With GGA-PBEsol, we obtain for InAlO3 (space group Pm-3m) a density of states within about 0.2 eV of the Fermi level of 0.280 states/eV per atom.
With GGA-PBEsol, we obtain for Ti2PN (space group P4/mmm) a density of states within about 0.2 eV of the Fermi level of 0.572 states/eV per atom and a mean Fermi velocity of 5.221 10⁵ m/s.
Calculations on Cu (space group Fm-3m) with AM05 yield a density of states within about 0.2 eV of the Fermi level of 0.285 states/eV per atom, a mean Fermi velocity of 11.34 10⁵ m/s, an elastic constant C11 of 212.4 GPa, an elastic constant C12 of 152.4 GPa and an elastic constant C44 of 104.5 GPa. Measurements on it find a C11 of 169 GPa (cubic, single crystal, 298 K, adiabatic), a C12 of 122 GPa (cubic, 298 K) and a C44 of 75.6 GPa (single crystal, 300 K, ultrasonic pulse-echo).
Calculations on a two-dimensional crystal of NbWS3Se with GGA-PBE yield a density of states within about 0.2 eV of the Fermi level of 0.440 states/eV per atom.
With r²SCAN, we obtain for antiperovskite Mn3PdN (space group Pm-3m) (remark: not the ground state) a density of states within about 0.2 eV of the Fermi level of 0.629 states/eV per atom, a spin polarisation near the Fermi level of -67.01 % and a largest spin moment on one atom of 3.703 μB.
Calculations on VTaSi4 (space group Amm2) with r²SCAN yield a density of states within about 0.2 eV of the Fermi level of 0.482 states/eV per atom.
With PW91, we obtain for ordered NiGe0.25Si0.75 (space group R3) a density of states within about 0.2 eV of the Fermi level of 0.336 states/eV per atom.
With rev-vdW-DF2, we obtain for Ti4WC5 (space group R-3m) (-1% uniaxial strain along [0001]) a density of states within about 0.2 eV of the Fermi level of 0.256 states/eV per atom.
Calculations on Zr3CN2 (space group Immm) (-1% uniaxial strain along [001]) with GGA-PBEsol yield a density of states within about 0.2 eV of the Fermi level of 0.283 states/eV per atom, an energy relative to the unstrained cell of 1.683 meV/atom and a uniaxial stress, positive in tension of -4.249 GPa.
Calculations on Ni3Sn2Bi2 (space group Cm) (ε_[100] = +2%, uniaxial) with GGA-PBE yield a density of states within about 0.2 eV of the Fermi level of 0.531 states/eV per atom, an energy relative to the unstrained cell of 2.175 meV/atom and a uniaxial stress, positive in tension of 1.829 GPa.
With GGA-PBE, we obtain for SrPd2As2 (space group P4/mmm) a density of states within about 0.2 eV of the Fermi level of 0.400 states/eV per atom.
With rSCAN, we obtain for γ′-Cu3Al ((001) plane strained biaxially by -3%) a density of states within about 0.2 eV of the Fermi level of 0.270 states/eV per atom.
With r²SCAN, we obtain for MoCr3 (space group Cmmm) (+3% uniaxial strain along [010]) a density of states within about 0.2 eV of the Fermi level of 0.665 states/eV per atom and a mean Fermi velocity of 5.066 10⁵ m/s.
Calculations on LuAg2 (space group I4/mmm) with GGA-PBE yield a density of states within about 0.2 eV of the Fermi level of 0.360 states/eV per atom, a mean Fermi velocity of 6.583 10⁵ m/s, a Drude plasma energy (mean over directions) of 4.908 eV, a Drude plasma energy (in the basal plane) of 5.019 eV, a Drude plasma energy (along c) of 4.679 eV and a resistivity times mean free path, ρλ (mean over directions) of 16.30 10⁻¹⁶ Ω m².
With GGA-PBEsol, we obtain for PtAu (space group P-6m2) (uniaxial [0001] strain of +1%, laterally clamped) a density of states within about 0.2 eV of the Fermi level of 0.510 states/eV per atom, a mean Fermi velocity of 7.261 10⁵ m/s, an energy relative to the unstrained cell of 1.627 meV/atom and a uniaxial stress, positive in tension of 2.951 GPa.
With GGA-PBE, we obtain for a two-dimensional crystal of Ge (remark: doubtful) a density of states within about 0.2 eV of the Fermi level of 0.184 states/eV per atom.